KMoF₄ [C2]
functional: r2SCAN
mean atomic volume: 17.0 Å3/atom

Cs₂IrF₆ [P3̄m1]
functional: r2SCAN
enthalpy of formation: -2.45 eV atom⁻¹

NaLi2YP2 [P-3m1]
functional: PET-OMAD
temperature derivative of pressure at constant volume and 300 K from a machine-learned interatomic potential: 3.36 MPa/K

KNiCl3 [R-3]
functional: r2SCAN
largest atom-resolved magnetic moment: 1.63 Bohr magnetons
μ0M: 0.19 T
energy by which FM order is favored over the best competing order: -0.1 meV per magnetic atom

Eu2O2S [P-3m1]
functional: r2SCAN+U
ΔE(2+ → 3+): -2.17 eV per ion
relative volume decrease for the 2+ → 3+ valence transition: 10.1 %

Ca₂RhAg [Fm3̄m]
functional: r2SCAN
enthalpy of formation: -0.30 eV atom⁻¹

Li₂NiF₅ [C2/m], double counting: following, kelvin: 600
functional: PBEsol+DMFT at 600 K
DMFT magnetic-ion character of the band-edge states (lesser of the two edge values, 0 if there is no gap or a broad band defines it): 56 %

MnB₂O₄ [C2]
functional: r2SCAN+U
enthalpy of formation: -2.48 eV atom⁻¹

K₂TiS₃ [C2/c]
functional: PBE
crystallographic density Dx: 2.26 g cm⁻³
cohesion energy: 4.09 eV atom⁻¹

TeO₂ [Pc]
functional: r2SCAN
mean atomic volume: 15.8 Å3/atom
experimental value: TeO2 (P41212): volume = 14.70 Å³/atom (diffraction)

NaFe3O5 [Pnnm]
functional: r2SCAN+U
crystallographic density Dx: 4.61 g cm⁻³
decomposition energy ΔEd (compound minus competing phases): 17 meV per atom

NaCu₂InI₆ [R3]
functional: r2SCAN+rVV10
crystallographic density Dx: 5.13 g cm⁻³
decomposition energy ΔEd (compound minus competing phases): 29 meV per atom
cohesion energy: 2.65 eV atom⁻¹

chalcopyrite CuInSe₂ [I4̄2d]
functional: HSEsol
mean atomic volume: 24.0 Å3/atom
experimental value: volume = 24.24 Å³/atom (diffraction)

Cs₃ScO₃ [C2/m]
functional: HSE06
theoretical direct band gap: 4.14 eV

ordered IrGe₀.₂₅Si₀.₇₅ [Pm]
functional: r2SCAN
elastic shear modulus: 70 GPa
Young's modulus: 188 GPa

CoFeF₆ [P2/c]
functional: r2SCAN+U fit to orders
magnon bandwidth from energy mapping: 73 meV
Curie-Weiss temperature from energy mapping: -577 K
spin-wave velocity vsw from exchange constants fitted to different magnetic orders: 20.9 km/s
mean-field T_N from exchange constants fitted to magnetic orderings: 553 K